Calculated properties

HISS gives a Br-for-I substitution (site 1 of 2) in a sheet of ZrI2 (1 out of 24) (remark: doubtful: the step to a band edge, which was taken from another method's bands, may not hold here) a computed maximum gap around the Fermi energy of 0.831 eV and a computed electronic gap between occupied and empty levels of 0.831 eV.

PBEsol predicts that In6GaAlP8 in R3m, #160 has a computed maximum gap around the Fermi energy of 0.618 eV and a computed electronic gap between occupied and empty levels of 0.618 eV.

DD-RSH-CAM predicts that a Hg-for-Al substitution (site 1 of 2) in Sc5Al3N8 in P2/m, #10 (1 out of 6) has a computed maximum gap around the Fermi energy of 0.592 eV and a computed electronic gap between occupied and empty levels of 0.000 eV.

PBE0-1/3 gives HfTiNiSi2 in I-4m2, #119 (remark: doubtful) a computed maximum gap around the Fermi energy of 0.661 eV and a computed electronic gap between occupied and empty levels of 0.661 eV.

rVV10 gives Ge8S3Se4Te in Pm, #6 a computed maximum gap around the Fermi energy of 0.851 eV and a computed electronic gap between occupied and empty levels of 0.851 eV.

PBEsol predicts that neutral interstitial H in RbNaTa2O6 in P4/mmm, #123 (30-site supercell) has a computed maximum gap around the Fermi energy of 2.231 eV and a computed electronic gap between occupied and empty levels of 0.000 eV.

HSE06 gives a neutral Al-on-Ga antisite defect (6-fold site) in InGa2Al2N5 in I4mm, #107 (50-site supercell) a computed maximum gap around the Fermi energy of 1.721 eV and a computed electronic gap between occupied and empty levels of 1.721 eV.

r²SCAN0 gives CsCaAt3 in Cmcm a computed maximum gap around the Fermi energy of 4.629 eV and a computed electronic gap between occupied and empty levels of 4.629 eV.

HSE06 predicts that Ga substituting for Zn (site 3 of 3) in Zn5S2Se3 in Cm (1 in 15) (remark: doubtful: a hybrid seldom loses a moment, so this one has probably kept a false state from its start) has a computed maximum gap around the Fermi energy of 2.129 eV, a computed electronic gap between occupied and empty levels of 0.000 eV, a total spin magnetic moment of the cell of 0.000 μB and a largest on-site spin moment of 0.000 μB. In experiments on ZnS0.4Se0.6 (alloy, F-43m), the band gap is 2.83 eV (film, optical transmittance).

optB86b-vdW gives Ca4Al6O13 in I-43m, #217 a computed maximum gap around the Fermi energy of 3.984 eV and a computed electronic gap between occupied and empty levels of 3.984 eV.

DD-r²SCANH predicts that a neutral S vacancy (site 1 of 2) in Zr3S4Se2 in P-3m1 (36-atom cell) (remark: doubtful: the moment doesn't fit the electron count, so bands are partly filled on this k-mesh) has a computed maximum gap around the Fermi energy of 0.312 eV, a computed electronic gap between occupied and empty levels of 0.000 eV, a total spin magnetic moment of the cell of 1.488 μB and a largest on-site spin moment of 0.187 μB.

r²SCAN predicts that a N-for-S substitution (next to 2 Mo and 1 W) in a sheet of WMoS2Se2 (1 out of 12) has a computed maximum gap around the Fermi energy of 0.988 eV and a computed electronic gap between occupied and empty levels of 0.224 eV.